tetragonal NbNi₃ (space group I4/mmm) (in the NbGa₃ lattice) was studied in WC, where its magnetic moment equals 0.00 Bohr magnetons per atom. Within PBEsol, tetragonal MoCoCu₂ (space group P4mm) (in the TiCoCu₂ lattice) is found to have a magnetic moment of 0.04 Bohr magnetons per atom. MoRhCo2 (space group P4/mmm) was studied in PBE, where its magnetic moment equals 0.17 Bohr magnetons per atom. tetragonal ZrVGe₂ (space group P4/mmm) was studied in r2SCAN, where its magnetic moment equals 0.31 Bohr magnetons per atom. Within PBE, tetragonal NbCo₂Al (space group P4/mmm) (in the NbRu₂Al lattice) is found to have a magnetic moment of 0.53 Bohr magnetons per atom. When unstrained NbCo2Al (Fm-3m) is measured, the saturation moment per atom is 0.3375 μB. Within LDA, hexagonal NiS (space group P6₃/mmc) (in the NiSe lattice) is found to have a magnetic moment of 0.00 Bohr magnetons per atom. Within PBEsol, cubic perovskite KVF₃ (remark: not the ground state) is found to have a magnetic moment of 0.60 Bohr magnetons per atom. Within PBE, hexagonal NiAs (space group P6₃/mmc) (in the NiSb lattice) is found to have a magnetic moment of 0.00 Bohr magnetons per atom. hexagonal NiSb (space group P6₃/mmc) (in the NiAs lattice) was studied in PBE, where its magnetic moment equals 0.00 Bohr magnetons per atom. Within WC, VCd3 (space group I4/mmm) (on the lattice of VAl3) is found to have a magnetic moment of 0.58 Bohr magnetons per atom. cubic HfTiSi (space group F-43m) was studied in LDA, where its magnetic moment equals 0.39 Bohr magnetons per atom. Within r2SCAN, cubic VWSi (space group F-43m) is found to have a magnetic moment of 0.38 Bohr magnetons per atom. Within r2SCAN, trigonal IrNi (space group P-3m1) (remark: doubtful) is found to have a magnetic moment of 0.44 Bohr magnetons per atom. ScNiBi (space group F-43m) (on the lattice of YNiBi) was studied in MS2, where its magnetic moment equals 0.00 Bohr magnetons per atom. Ag3Rh (space group P-6m2) was studied in PBEsol (remark: doubtful), where its magnetic moment equals 0.09 Bohr magnetons per atom. hexagonal NiTe (space group P6₃/mmc) (in the PdTe lattice) was studied in PW91, where its magnetic moment equals 0.00 Bohr magnetons per atom. Within PBEsol, tetragonal VTaO₄ (space group I-4m2) is found to have a magnetic moment of 0.32 Bohr magnetons per atom. TiVCN (space group P3m1) was studied in PBE, where its magnetic moment equals 0.16 Bohr magnetons per atom. VNb2C (space group P63/mmc) was studied in PBE (remark: not the ground state), where its magnetic moment equals 0.37 Bohr magnetons per atom. cubic Co₂P (space group Fm-3m) (in the Ir₂P lattice) was studied in PBE, where its magnetic moment equals 0.00 Bohr magnetons per atom. cubic Ba₂RuTaO₆ (space group Fm-3m) was studied in LDA, where its magnetic moment equals 0.05 Bohr magnetons per atom. cubic CaNi₂ (space group Fd-3m) (in the CaPd₂ lattice) was studied in r2SCAN, where its magnetic moment equals 0.20 Bohr magnetons per atom. Within PBE, RuRhAgCu (space group F-43m) (on the lattice of RuRhAgAl) is found to have a magnetic moment of 0.37 Bohr magnetons per atom. Within PBEsol, hexagonal Ti₂Li (space group P6₃/mmc) is found to have a magnetic moment of 0.39 Bohr magnetons per atom.